When KHO (space group P21) is calculated with LDA, the cell volume per atom is 11.9 Å^3/atom. When KHO (P21/c) is measured, the volume is 14.04 Å³/atom (diffraction).
When monoclinic ZnGaAlS2O2 (space group C2) is calculated with SevenNet-0 (machine-learned potential), the cell volume per atom is 17.1 Å^3/atom.
We ran PET-OMat-S (machine-learned potential) on Ga2Al3N5 (space group Imm2) (at 5 GPa) and found that its cell volume per atom is 10.8 Å^3/atom.
We ran r²SCAN on trigonal CaBi2O6 (space group P-31m) and found that its D_calc is 6.894 g/cc, its mean nearest-neighbour distance is 2.150 Å, its a is 5.549 Å, its lattice parameter c is 5.004 Å and its ⟨d_NN⟩ (Ca site, 6-fold coordination) is 2.414 Å.